First-principles data

- ordered AlTe₀.₅Se₀.₅, freestanding sheet: DFT-HSE06 calculated largest eigenvalue gap in the neighborhood of the Fermi level 2.414 eV, calculated energy separation between the highest filled and lowest empty states 2.414 eV
- KCoO2 (Cmme): DFT-HSE06 calculated largest eigenvalue gap in the neighborhood of the Fermi level 3.200 eV, calculated energy separation between the highest filled and lowest empty states 3.200 eV, largest single-site spin moment (m_max) 2.740 μB
- tetragonal γ-lithium aluminate: PBEsol+D3 calculated largest eigenvalue gap in the neighborhood of the Fermi level 4.629 eV, calculated energy separation between the highest filled and lowest empty states 4.629 eV
- ordered W₀.₅Mo₀.₅S₂ (P6̄m2, no. 187), (0001) biaxial strain, ε_∥ = +2.25%: HSE06@PBE calculated largest eigenvalue gap in the neighborhood of the Fermi level 1.068 eV, calculated energy separation between the highest filled and lowest empty states 1.068 eV [experimental value: unstrained W0.5Mo0.5S2 (alloy, P63/mmc): band gap 1.4 eV (photoluminescence at ambient conditions)]
- ordered Hf₀.₂₅Ti₀.₇₅O₂ (Immm, no. 71): revPBE calculated largest eigenvalue gap in the neighborhood of the Fermi level 2.028 eV, calculated energy separation between the highest filled and lowest empty states 2.028 eV
- zinc-blende aluminum phosphide (F4̄3m, no. 216), neutral missing aluminum atom (VAl), cell size N_atoms = 32: DFT-HSE06 calculated largest eigenvalue gap in the neighborhood of the Fermi level 1.065 eV, calculated energy separation between the highest filled and lowest empty states 0.750 eV, net spin magnetization integrated over the cell 3 μB, largest single-site spin moment (m_max) 0.285 μB [experimental value: undoped AlP (F-43m): band gap 2.5 eV (4 K, excitonic edge of the indirect gap)]
- Ga₂In₃P₃As₂ (Cm, no. 8), neutral missing arsenic atom (VAs) (next to 1 Ga and 3 In), cell size N_atoms = 30: r2SCAN+rVV10 calculated largest eigenvalue gap in the neighborhood of the Fermi level 0.549 eV, calculated energy separation between the highest filled and lowest empty states 0.000 eV
- Sc2GaAlO6 (R3), Pb substituting for Sc (site 1 of 2), 1 in 8: DFT-PBEsol calculated largest eigenvalue gap in the neighborhood of the Fermi level 1.852 eV, calculated energy separation between the highest filled and lowest empty states 0.136 eV
- Zn₄Si₃GeN₈ (P1, no. 1): r2SCAN0 calculated largest eigenvalue gap in the neighborhood of the Fermi level 5.654 eV, calculated energy separation between the highest filled and lowest empty states 5.654 eV
- MoSeTe (P63mc), neutral Te vacancy, 24-atom cell: HSE06@PBE calculated largest eigenvalue gap in the neighborhood of the Fermi level 0.745 eV, calculated energy separation between the highest filled and lowest empty states 0.745 eV
- ZnHgSeTe (P2, no. 3), neutral missing selenium atom (VSe) (3-fold site), cell size N_atoms = 24: PBE0@PBE calculated largest eigenvalue gap in the neighborhood of the Fermi level 1.444 eV, calculated energy separation between the highest filled and lowest empty states 1.444 eV
- AsP, freestanding sheet: DFT-HSE06 calculated largest eigenvalue gap in the neighborhood of the Fermi level 1.227 eV, calculated energy separation between the highest filled and lowest empty states 1.227 eV
- KLiTa2O6 (R3): DFT-PBEsol calculated largest eigenvalue gap in the neighborhood of the Fermi level 2.831 eV, calculated energy separation between the highest filled and lowest empty states 2.831 eV
- gallium phosphide (R3̄m, no. 166), neutral interstitial lithium atom (Liᵢ), cell size N_atoms = 28: DFT-PBE calculated largest eigenvalue gap in the neighborhood of the Fermi level 0.727 eV, calculated energy separation between the highest filled and lowest empty states 0.000 eV [experimental value: undoped GaP (cubic, F-43m): band gap 2.26 eV (300 K)]
- HfSn2SiO8 (C2/m), Ge substituting for Sn, 1 in 6: HSE06@PBE calculated largest eigenvalue gap in the neighborhood of the Fermi level 3.915 eV, calculated energy separation between the highest filled and lowest empty states 3.915 eV
- Al₂Ga₂P₃As (Amm2, no. 38), aluminum-site cadmium (CdAl) (next to 4 P), 25% Cd-doped: DFT-PBEsol calculated largest eigenvalue gap in the neighborhood of the Fermi level 0.964 eV, calculated energy separation between the highest filled and lowest empty states 0.000 eV
- α-Ga₄GeO₈ (C2/m, no. 12), neutral missing oxygen atom (VO) (next to 1 Ga and 2 Ge), cell size N_atoms = 26: HSE06@PBE calculated largest eigenvalue gap in the neighborhood of the Fermi level 3.411 eV, calculated energy separation between the highest filled and lowest empty states 3.411 eV
- ScGe₂SbSe₅, freestanding sheet: DFT-r2SCAN calculated largest eigenvalue gap in the neighborhood of the Fermi level 0.877 eV, calculated energy separation between the highest filled and lowest empty states 0.877 eV
- Hf3ZrO8 (I-42m), neutral Hf vacancy (site 1 of 2), 24-atom cell: DFT-PBEsol (remark: doubtful: the moment doesn't fit the electron count, so bands are partly filled on this k-mesh) calculated largest eigenvalue gap in the neighborhood of the Fermi level 3.912 eV, calculated energy separation between the highest filled and lowest empty states 0.000 eV
- WMoO6 (P21): DFT-r2SCAN calculated largest eigenvalue gap in the neighborhood of the Fermi level 1.646 eV, calculated energy separation between the highest filled and lowest empty states 1.646 eV
- Mg₂GeSiN₄ (Pc, no. 7), neutral interstitial hydrogen atom (Hᵢ), cell size N_atoms = 32: DFT-PBEsol calculated largest eigenvalue gap in the neighborhood of the Fermi level 2.110 eV, calculated energy separation between the highest filled and lowest empty states 0.000 eV
- Hf₂N₂ClBr (R3m, no. 160), neutral missing nitrogen atom (VN) (site 2 of 2), cell size N_atoms = 24: PBE+D3(BJ) calculated largest eigenvalue gap in the neighborhood of the Fermi level 1.206 eV, calculated energy separation between the highest filled and lowest empty states 0.000 eV
- ordered Sn₀.₂₅Ge₀.₇₅O₂ (Immm, no. 71), neutral missing germanium atom (VGe) (site 2 of 2), cell size N_atoms = 36: DFT-PBE calculated largest eigenvalue gap in the neighborhood of the Fermi level 1.395 eV, calculated energy separation between the highest filled and lowest empty states 0.000 eV
- AlInPAs (R3m, no. 160), neutral aluminum self-interstitial (Alᵢ), cell size N_atoms = 28: DFT-PBE calculated largest eigenvalue gap in the neighborhood of the Fermi level 0.507 eV, calculated energy separation between the highest filled and lowest empty states 0.000 eV
- MoSe2, As substituting for Se in a sheet, 1 in 24: GFN1-xTB (tight binding) calculated largest eigenvalue gap in the neighborhood of the Fermi level 1.304 eV, calculated energy separation between the highest filled and lowest empty states 0.000 eV
- ScAlN2 (Cm), Ge substituting for Al (site 1 of 2), 1 in 9: DFT-r2SCAN calculated largest eigenvalue gap in the neighborhood of the Fermi level 2.383 eV, calculated energy separation between the highest filled and lowest empty states 0.000 eV
- AlIn₄P₄As (Cm, no. 8), neutral phosphorus-on-indium antisite defect (PIn) (site 4 of 4), cell size N_atoms = 30: DFT-PBE calculated largest eigenvalue gap in the neighborhood of the Fermi level 0.348 eV, calculated energy separation between the highest filled and lowest empty states 0.348 eV
- ScInAlN3 (P3m1), O substituting for N (site 5 of 6), 1 in 24: DFT-PBE calculated largest eigenvalue gap in the neighborhood of the Fermi level 1.071 eV, calculated energy separation between the highest filled and lowest empty states 0.000 eV
- Zr₃GeO₈ (Cmmm, no. 65), neutral interstitial hydrogen atom (Hᵢ), cell size N_atoms = 24: DFT-r2SCAN calculated largest eigenvalue gap in the neighborhood of the Fermi level 3.117 eV, calculated energy separation between the highest filled and lowest empty states 0.000 eV
- ZrHf₂S₆ (P3̄m1, no. 164), sulfur-site iodine (IS) (site 1 of 3), 1 out of 24: DFT-PBE calculated largest eigenvalue gap in the neighborhood of the Fermi level 0.671 eV, calculated energy separation between the highest filled and lowest empty states 0.000 eV
- MgBe4SSe4 (Imm2), Sb substituting for S, 1 in 5: DFT-HSE06 calculated largest eigenvalue gap in the neighborhood of the Fermi level 1.748 eV, calculated energy separation between the highest filled and lowest empty states 1.363 eV, net spin magnetization integrated over the cell 1 μB, largest single-site spin moment (m_max) 0.324 μB
- Sb2SSeI2 (Pmn21), neutral Li interstitial, 24-atom cell: PBE+D3(BJ) calculated largest eigenvalue gap in the neighborhood of the Fermi level 1.363 eV, calculated energy separation between the highest filled and lowest empty states 0.000 eV